DFT results

KTl₃I₄ (potassium thallium iodide) (space group Cmmm)
functional: PBEsol
remark: without LO-TO splitting
highest optical phonon frequency at Γ: 111 cm-1

Sb₄TeSe₃Br₄ (space group P3m1)
functional: LDA
electron effective mass: 0.54 m₀

HfZr4N5 (space group I4/mmm), +2.4% biaxial strain in the (001) plane
functional: r2SCAN
volume: 12.4 Å³/atom

intermetallic Pt₂Cu₃Ga₂ (space group R3m)
functional: PET-OMAD-S (machine-learned potential)
elastic tensor component C44: 41.54 GPa
Voigt-Reuss-Hill Poisson ratio ν_VRH: 0.361
longitudinal sound velocity vl (polycrystalline): 4.144 km/s
vt (polycrystal): 1.932 km/s
ΘD (elastic): 271.4 K

Al₃S₄ (aluminum sulfide) (space group C2/m), on the lattice of Sc3S4
functional: PBEsol
DOS near EF (about ±0.2 eV): 0.216 states/eV per atom

lead tetroxide (Pb₃O₄) (space group Pbam), +1% biaxial strain in the (001) plane
functional: PBEsol
hole conductivity effective mass (directional harmonic mean): 0.465 m₀
strain energy per atom: 0.832 meV atom⁻¹
mean in-plane stress σ∥ (positive = tensile): 0.774 GPa

Au4Sn3Sb (space group I4/mmm)
functional: PBEsol
DOS near EF (about ±0.2 eV): 0.436 states/eV per atom

Ti₂NbCoSi₄ (titanium niobium cobalt silicide) (space group Pmmm)
functional: r2SCAN
enthalpy of formation: -0.33 eV/atom

Cd₆Cs₃Rb₃AsP₅ (space group P31m), -0.75% uniaxial strain along [1-100]
functional: PET-OMAD-S (machine-learned potential)
volume: 30.9 Å³/atom

SrCs₂ClI₃ (space group Immm)
functional: r2SCAN
Voigt–Reuss–Hill shear modulus: 5.21 GPa
aggregate Young's modulus Y (VRH): 13.79 GPa
Voigt-Reuss-Hill Poisson ratio ν_VRH: 0.322
longitudinal sound velocity vl (polycrystalline): 2.354 km/s
vt (polycrystal): 1.205 km/s

cadmium metasilicate (CdSiO₃) (space group R-3c)
functional: M11
computed band gap: 10.63 eV
measured: CdSiO3 (P21/c): band gap 5.1 eV (powder, 10 K, synchrotron UV-VUV luminescence excitation edge)

Ba₃GeTe₄ (space group P4/mmm)
functional: B3LYP
strong optical absorption onset E_onset at 10 μm⁻¹: 2.147 eV
R at 589 nm: 40.34 %
index of refraction at 589 nm: 4.470
extinction coefficient at 589 nm: 0.219
index of refraction at 193 nm: 2.121
extinction coefficient at 193 nm: 1.555

HfTiTe4 (space group P2/c)
functional: r²SCAN+D3(BJ)
computed band gap: 0.00 eV

HfTiCo₂B₆ (hafnium titanium cobalt boride) (space group C2/m), at 5 GPa
functional: r2SCAN
unit cell dimension a: 17.51 Å
lattice parameter b: 3.195 Å
lattice parameter c: 6.068 Å
density ρ: 8.005 g/cm3
mean nearest-neighbour (NN) spacing: 1.921 Å
shortest center-to-vertex distance in the Co coordination polyhedron: 1.965 Å

Cu2HgSnTe4 (space group C2)
functional: M06-2X
computed band gap: 2.84 eV

CaRh3Sn2 (space group P6/mmm)
functional: r2SCAN
density ρ: 8.227 g/cm3
mean nearest-neighbour (NN) spacing: 2.748 Å
unit cell dimension a: 5.819 Å
lattice parameter c: 4.035 Å
⟨dNN⟩ (Sn site, 6-fold coordination): 2.625 Å

HfRh (space group P4/mmm), on the lattice of TaRh
functional: TM
DOS near EF (about ±0.2 eV): 0.842 states/eV per atom
⟨vF⟩: 6.001 10⁵ m/s

Ti3Te4 (space group R-3)
functional: PET-OMat-S (machine-learned potential)
enthalpy of formation: -0.68 eV/atom

Te₂SeSO₈ (space group Cm), +1% uniaxial strain along [010], other dimensions held
functional: evGW0@r²SCAN
computed band gap: 4.64 eV

dimanganese trioxide (Mn₂O₃) (space group R-3)
functional: HSE06
net magnetization: 1.60 μ_B/atom

SnGe₃Se₄ (space group Pmmm)
functional: r2SCAN
enthalpy of formation: -0.19 eV/atom

Ta2RuPt (space group Cmmm), on the lattice of V2RuPt
functional: PBEsol
DOS near EF (about ±0.4 eV): 0.566 states/eV per atom

Hg₄P₆N₁₂S (space group I-43m)
functional: B3LYP
computed band gap: 3.67 eV

Zr₃SnN (zirconium tin nitride) (space group Cmcm), on the lattice of Ti3SnN
functional: MACE-MPA-0 (machine-learned potential)
Voigt–Reuss–Hill shear modulus: 68.93 GPa
aggregate Young's modulus Y (VRH): 192.2 GPa
Voigt-Reuss-Hill Poisson ratio ν_VRH: 0.394
longitudinal sound velocity vl (polycrystalline): 6.639 km/s
vt (polycrystal): 2.772 km/s
ΘD (elastic): 378.1 K

MgSiO3 post-perovskite (space group Cmcm), -1.2% uniaxial strain along [100]
functional: AK13
electron effective mass: 0.45 m₀

intermetallic CrPt₉Ag₂ (space group P4/mmm), no spin
functional: PBEsol
unit cell dimension a: 3.898 Å
lattice parameter c: 11.76 Å
density ρ: 18.81 g/cm3
mean nearest-neighbour (NN) spacing: 2.718 Å

CoAu5 (space group P4/mmm), +1.5% biaxial strain in the (001) plane, other dimensions held
functional: PBEsol+DMFT
largest persistent d-electron local moment in the paramagnet: 1.825 Bohr magnetons
largest instantaneous d-electron local moment: 1.955 Bohr magnetons

Ba₄IrS₆ (barium iridium sulfide) (space group R-3c)
functional: MACE-MPA-0 (machine-learned potential)
enthalpy of formation: -1.55 eV/atom

GaIn₄As₄Sb (space group R3m)
functional: HSE06
computed band gap: 0.31 eV

Ir₈Ge (iridium germanide) (space group I4/mmm), +3% biaxial strain in the (110) plane
functional: LDA
DOS near EF (about ±0.2 eV): 1.132 states/eV per atom

Ga6AlAsSb6 (space group R3m)
functional: r2SCAN
volume: 28.1 Å³/atom

HfZrSbP (space group P-6m2), on the lattice of HfZrAsP
functional: HISS
computed band gap: 0.00 eV